First-principles data

GGA-PBEsol gives Hg3Se2Te (P3m1) a stiffness matrix element C44 of 11.35 GPa, a νH of 0.371, a longitudinal sound speed in the polycrystalline material of 2.844 km s⁻¹, a polycrystalline transverse sound velocity of 1.286 km s⁻¹ and a θD from elastic constants of 137.8 K.
DFT-LDA gives ordered Ga2GeTe0.5Se0.5 (I-4) a highest phonon frequency at q = 0 for the cell used in the calculation of 294.2 1/cm.
rVV10 gives Si (P2_1/m) (external pressure of 2 GPa) an atomic volume of 20.8 A^3/atom. Measurements on Si (Fd-3m) at ambient pressure find a volume of 20.02 Å³/atom (300 K, diffraction).
r2SCAN meta-GGA predicts that Ba2N2F (C2/c) ((001)-plane biaxial strain: -2%) has a distance from nitrogen to the furthest atom in its first coordination sphere of 1.281 angstrom and an εzz (z normal to the (001) plane) of 1.337 %.
GW (G₀W₀@r2SCAN) gives Ga2MgSiN4 (I-42m) a theoretical Eg of 4.57 eV.
r2SCAN meta-GGA gives orthorhombic perovskite ZrSrO3 (Pnma) ((001) biaxial strain, ε∥ = +2%, ε⊥ = 0) a theoretical minimum vertical band gap of 4.139 eV.
LMBJ predicts that InGaCaS4 (P4/nbm) has a hole effective mass (harmonic mean over directions) of 1.024 m₀.
DFT-LDA predicts that ordered YSe0.75S0.25 (Pm-3m) has a theoretical Eg of 0.00 eV.